Crystal  Space group  Case  expt.  Functional  Result
rock-salt LaSe  No. 225  -  formation enthalpy = -405 kJ/mol (cubic, 298 K)  r2SCAN meta-GGA  formation energy per atom -2.26 eV/atom
SiC: 4H-SiC with 2 Al and 3 C added, and 2 Si removed, in charge state −1, structure dd16aa  -  -  -  Ours   (PBEsol)  E − E_initial 1.09 eV
orthorhombic Sb2Se3  No. 62  neutral vacancy on the Se sublattice (V_Se)  -  r2SCAN+rVV10  change in net magnetic moment per vacancy 0.00 Bohr magnetons
CsRu2Sb2  No. 139  -  -  r2SCAN+rVV10  crystal density 6.99 g/cm³; atomisation energy per atom 4.16 eV/atom; density of states at the Fermi energy 0.658 per eV per atom
BaMgZnI6  No. 7  -  -  r2SCAN+rVV10  magnetic moment per atom 0.00 Bohr magnetons per atom
BaCa2Au3  No. 63  (010)-oriented surface  -  DFT (PBE)  vacuum work function 2.22 eV
BaYF5  No. 15  -  -  r2SCAN meta-GGA  crystal density 5.09 g/cm³; energy above the lowest-energy combination of other phases 8 meV per atom; atomisation energy per atom 5.89 eV/atom
matlockite-type NdOCl  -  -  volume = 18.25 Å³/atom (diffraction)  DFT-LDA  average volume per atom 17.5 Å^3/atom
TlSnI3  No. 62  -  -  r2SCAN+rVV10  average volume per atom 39.0 Å^3/atom
Ge2SeS  P21/m  (100) surface  Ge2SeS (alloy, Pnma): ionisation energy = 5.6 eV (XPS)  r2SCAN+rVV10  ionisation potential from a semi-local functional 4.92 eV; electron affinity (semilocal DFT) 3.78 eV
HfPd2Pt  No. 123  -  -  r2SCAN meta-GGA  formation energy per atom -0.98 eV/atom
antifluorite Na2S  Fm-3m  -  -  derived from HSE06, and from the study of self-trapping (r2SCAN, with the carrier's self-interaction removed)  calculated band-gap energy reduced by the depth of the small hole polaron level 2.12 eV